First-principles data

willemite-II silicon nitride, uniaxial strain ε = -1.2% along [111] by PBE -> volume 9.7 Å³/atom [lab value: unstrained Si3N4 (P63/m): volume 10.42 Å³/atom (diffraction)]
rhombohedral ScAlN2 (R-3m) by PBE -> volume 10.0 Å³/atom
rhombohedral AuSbO2 (R-3m) by PBE -> volume 23.1 Å³/atom
monoclinic Ni2GeSi (P21/m), (100) plane strained biaxially by +1.6% by MACE-MPA-0 (machine-learned potential) -> volume 13.1 Å³/atom